{"formula": "tetragonal SmAg2Ge2", "sg": "I4/mmm", "case": "(001) in-plane biaxial strain of -1%", "xc": "GGA-PBEsol", "volume [Å³/atom]": 20}
{"formula": "Al3Ni4", "sg": "I4/mmm", "xc": "BEEF-vdW", "formation energy [eV/atom]": -0.4}
{"formula": "ilmenite-type MnGeO3", "sg": "R-3", "xc": "r²SCAN", "volume [Å³/atom]": 10, "measured": "MnGeO3 (Pbca): volume = 12.07 Å³/atom (diffraction)"}
{"formula": "tetragonal YCrRh6", "sg": "P4/mmm", "xc": "GGA-PBEsol", "elastic constant C33 [GPa]": 327.2, "elastic constant C44 [GPa]": 130.1, "Poisson's ratio (Hill average)": 0.276, "longitudinal speed of sound in a polycrystal [km/s]": 5.888, "transverse speed of sound in a polycrystal [km/s]": 3.275, "elastic Debye temperature [K]": 446.4}
{"formula": "trigonal Ir3RhPt2", "sg": "P3m1", "xc": "HSE", "density of states within about 0.2 eV of the Fermi level [states/eV per atom]": 1.259}
{"formula": "trigonal Nb6C5N", "sg": "P-31m", "case": "(0001) in-plane biaxial strain of -1.5%", "xc": "GGA-PBEsol", "density of states within about 0.4 eV of the Fermi level [states/eV per atom]": 0.437, "energy relative to the unstrained cell [meV/atom]": 10.13, "mean in-plane stress, positive in tension [GPa]": -9.459}
{"formula": "WCo4", "sg": "I4/m", "xc": "GGA-PBEsol", "volume [Å³/atom]": 11}
{"formula": "trigonal K2LiTiCl6", "sg": "P-3m1", "xc": "PBEsol+SOC", "net magnetic moment [μB/atom]": 0.1}
{"formula": "Au3VTe4", "sg": "P-42m", "xc": "GGA-PBEsol", "density of states within about 0.2 eV of the Fermi level [states/eV per atom]": 0.355}
{"formula": "orthorhombic K2Au2HfTe4", "sg": "C222", "xc": "TASK", "hole mass (harmonic mean over directions) [m_e]": 0.629, "median energy of the optical transitions [eV]": 4.520}
{"formula": "CdP2", "sg": "Pna21", "case": "+2% biaxial strain in the (100) plane", "xc": "GGA-PBEsol", "hole mass (harmonic mean over directions) [m_e]": 0.512, "energy relative to the unstrained cell [meV/atom]": 5.183, "mean in-plane stress, positive in tension [GPa]": 1.809}
{"formula": "monoclinic SnC2O4 (tin oxalate)", "sg": "C2/c", "case": "(001) in-plane biaxial strain of -1.5%", "xc": "rev-vdW-DF2", "volume [Å³/atom]": 13}